DFT (PBE) predicts that AlPb2TaO6 (Pmm2) has an energy of formation of -2.21 eV per atom. SCAN gives Nb3Sn (Pm-3m) a volume of 18.8 Å³ per atom. Measurements on Nb3Sn (Pm-3n) find a volume of 18.49 Å³/atom (diffraction). DFT (PBE) gives LuAgZnP2 (P3m1) (remark: doubtful) a mean electron mass of 0.36 electron masses. MACE-MPA-0+D3(BJ) (machine-learned potential) gives In4GaAl2P7 (R3m) a shear modulus (Hill average) of 34.94 GPa, a Young's modulus (Hill average) of 91.74 GPa, an elastic constant C11 of 136.0 GPa, an elastic constant C12 of 58.11 GPa, an elastic constant C13 of 49.22 GPa and an elastic constant C33 of 149.6 GPa. DFT (PBEsol) predicts that SnC2O6 (C2) has a hole mass (harmonic mean over directions) of 2.034 m_e. DFT (PBEsol) predicts that CeSnO4 (C2/c) has a volume of 12.9 Å³ per atom. rev-vdW-DF2 predicts that a two-dimensional (2D) nanosheet of NbW2S5Se (uniaxially strained by -1.5% along a shortest lattice vector) has a density of states within about 0.2 eV of the Fermi level of 0.375 states/eV per atom, an energy relative to the unstrained cell of 3.055 meV/atom and a uniaxial stress, positive in tension of -2.018 N/m. HSE06 hybrid DFT predicts that cubic perovskite BaTiO3 has a theoretical smallest direct gap of 3.234 eV. In the lab, it shows a band gap of 3.41 eV (thermal gap from high-temperature equilibrium conductivity (above 600 C), conductivity minimum vs PO2). DFT-LDA predicts that RuNiAl2 (Cmmm) (+3% strain applied along the [100] axis) has a density of states within about 0.2 eV of the Fermi level of 0.257 states/eV per atom. DFT (PBE) gives wurtzite GaP (+2.4% strain applied along the [11-20] axis) a mean electron mass of 0.17 electron masses. Experimentally, GaP (F-43m) has an electron mass of 0.25 m_e (n-type, cyclotron mass, B along [100], pulsed-field cyclotron resonance). DFT (PBE) predicts that ScAlGa6O12 (P1) (-0.75% (001) biaxial strain) has a theoretical band gap of 2.57 eV. DFT (PBEsol) gives Cu2GaScO4 (P-3m1) (with the lattice vectors of Cu2GaAlO4) a lowest optical phonon at the zone centre (negative if imaginary) of 21.52 cm⁻¹ and a mean electronic relative permittivity of 6.545. GFN1-xTB (tight binding) predicts that Si2CGe (P3m1) (-0.5% (0001) biaxial strain) has a density of states within about 0.4 eV of the Fermi level of 0.116 states/eV per atom, an energy relative to the unstrained cell of 0.517 meV/atom and a mean in-plane stress, positive in tension of -1.022 GPa. HSE06@PBE predicts that SiC (P6_3/mmc) has a theoretical smallest direct gap of 1.561 eV. When SiC (3C, F-43m) is measured, the smallest direct gap is 6.0 eV (298 K). HSE06@PBE gives CaHBO3 (P2_1/c) ((001)-plane biaxial strain: +2%, cell clamped out of plane) a theoretical smallest direct gap of 6.489 eV. HSE06 hybrid DFT predicts that Ge2Sb2Se2Te3 (Cm) (+1.5% biaxial strain in the (100) plane) has a theoretical band gap of 0.00 eV. SevenNet-0+D3(BJ) (machine-learned potential) gives CdHg4S5 (I-4m2) an elastic constant C44 of 13.54 GPa, a Poisson's ratio (Hill average) of 0.429, a longitudinal speed of sound in a polycrystal of 3.078 km/s, a transverse speed of sound in a polycrystal of 1.087 km/s and an elastic Debye temperature of 124.3 K. DFT (PBEsol) gives V3Mn3Sn2 (Pm) (7.5 GPa) a net moment of 0.40 μB per atom. PET-MAD-S 1.6+D3(BJ) (machine-learned potential) predicts that 3R-MoS2 (R3m) (at 2 GPa) has a volume of 17.1 Å³ per atom. Experiment gives MoS2 (R3m) at ambient pressure a volume of 17.61 Å³/atom (diffraction). MACE-MPA-0 (machine-learned potential) predicts that SnSi3 (P-4m2) has a volume of 24.0 Å³ per atom. r2SCAN+rVV10 gives WMoTe4 (P-6m2) (4.5 GPa) a mean electron mass of 0.40 electron masses. GW (G₀W₀@PBE) predicts that ZrCl4 (P2/c) has a theoretical smallest direct gap of 5.954 eV. DFT (PBE) gives CoAu2Cu3 (P2/m) (+0.5% biaxial strain in the (001) plane) a lattice constant a of 4.635 Å, a lattice constant b of 2.740 Å, a lattice constant c of 6.716 Å, a density of 12.70 g/cm³, a mean distance to the nearest neighbour of 2.615 Å and a shortest distance from Cu to its first shell of neighbours of 2.576 Å. DFT (PBEsol) predicts that Pb2CuWO6 (I4/m) (+3% uniaxial strain along [001], other dimensions held) has a density of states within about 0.2 eV of the Fermi level of 0.126 states/eV per atom, a spin polarisation near the Fermi level of 44.58 %, a largest spin moment on one atom of 0.451 μB, an energy relative to the unstrained cell of 4.386 meV/atom and a uniaxial stress, positive in tension of 3.942 GPa.